* tetragonal Cu4YSi2 (I4/mmm, no. 139): HSE06 calculated band gap 0.0 eV
* rhombohedral NbHf2C2 (R-3m, no. 166): PBEsol ΔHf -0.7 eV per atom
* monoclinic GaIn5N6 (P2/m, no. 10): WC density of states within about 0.4 eV of the Fermi energy 0.165 states/eV per atom
* hexagonal WTiS2Te2 (P-6m2, no. 187), -1% [11-20] uniaxial strain: HSEsol (remark: doubtful: the cells may be in different spin or electronic states, so their differences needn't come from the stated change) magnetic moment per atom 0.0 Bohr magnetons per atom
* cubic AgLiS (F-43m, no. 216): AM05 ΔHf -0.6 eV per atom
* InHBr2 (P63/mmc): rVV10 wavenumber of the lowest-lying optical phonon at the Brillouin zone centre (negative if imaginary) 13.85 1/cm
* 2H-BaNiO3 (P63/mmc), -3% uniaxial strain along [0001]: HISS+SOC calculated direct band gap 3.863 eV, E_strained − E_unstrained 11.62 meV atom⁻¹, tension-positive uniaxial stress -9.701 GPa
* BaSnO3 (Cmcm): HSE06 calculated direct band gap 3.785 eV; vs experiment: BaSnO3 (cubic perovskite, Pm-3m): smallest direct gap = 3.1 eV (single crystal, optical transmission)